C6H4ClCu2N5 (Cc): calculated and measured properties

Volume
- calculated, r²SCAN+rVV10: 10.66 Å³/atom
- expt.: 11.31 Å³/atom (298 K, diffraction)